First-principles data

r2SCAN+rVV10 run on MnZrO3 [R-3] finished: calculated electronic band gap = 2.96 eV
LDA run on ZrHfO4 [Cmmm] finished: calculated electronic band gap = 3.58 eV
optB88-vdW run on Ba1 Hf1 O6 Sr1 Ti1 [No. 123] (remark: doubtful: it includes the strain energy of another functional's geometry) finished: formation energy = -3.69 eV atom⁻¹
PBEsol run on ScGaN2 [P4/mmm], +1.5% biaxial strain in the (001) plane finished: ΔE vs. the undeformed cell = 5.107 meV per atom, average in-plane stress (tensile positive) = 5.358 GPa
PBEsol run on Ba1 O3 Ta1 [No. 221], -1% (001) biaxial strain finished: cell volume per atom = 13.4 Å3/atom
PBEsol run on Ba2 O6 Sn1 Ti1 [No. 123], at 8 gigapascals finished: cell parameter a = 5.635 Å, lattice parameter c = 4.001 Å, mass density = 7.023 g/cm^3, mean NN distance = 2.132 Å, minimum first-shell coordination distance d_min of Ba = 2.817 Å, d_max from Ba to its first coordination shell = 2.824 Å
PBE+D3 run on KO3Br [R3m], -2% biaxial strain in the (0001) plane finished: harmonic average of the effective mass of holes over crystal directions = 1.478 m_0, ΔE vs. the undeformed cell = 2.283 meV per atom, average in-plane stress (tensile positive) = -0.987 GPa
PBE run on YAH (yttrium orthoaluminate) finished: cell volume per atom = 12.0 Å3/atom; vs experimental value: volume 12.34 Å³/atom (diffraction)
PBEsol run on Cs2FBr [Fm-3m] (remark: doubtful: the cell is unstable against strain in DFT) finished: C11 = 38.51 GPa, C12 = 8.98 GPa, C44 = -8.10 GPa
PET-OMat-S (machine-learned potential) run on L12 Fe3Ga [Pm-3m] finished: formation energy = -0.12 eV atom⁻¹
r²SCAN run on Co1 Ti1 [No. 221], at 4 gigapascals (remark: doubtful) finished: electronic density of states near the Fermi level (within about 0.2 eV) = 0.624 states/eV per atom, spin polarisation near the Fermi level = 66.40 %, maximum site-projected spin moment = 1.331 μ_B
rigid-ion Morse (force field) run on Mg1 O2 Zn1 [No. 8], +1.5% axial strain along [100] at fixed cross-section finished: ΔE vs. the undeformed cell = 1.355 meV per atom, stress along the uniaxial loading direction (positive for tension) = 2.430 GPa
revPBE run on Cd1 Ni3 O4 [No. 221] finished: cell volume per atom = 10.8 Å3/atom
r2SCAN+rVV10 run on 1T-TiSe2 [P-3m1], at 4.5 GPa finished: cell volume per atom = 20.1 Å3/atom; vs experimental value: TiSe2 (P-3m1) at ambient pressure: volume 21.80 Å³/atom (diffraction)
PBE+D3(BJ) run on In2S2Se [P-3m1] finished: lowest zone-center optical phonon frequency (negative if imaginary) = -125.4 1/cm
PET-MAD-S 1.6 (machine-learned potential) run on Al3 Ga2 N6 Y1 [No. 8] finished: lowest zone-center optical phonon frequency (negative if imaginary) = 100.9 1/cm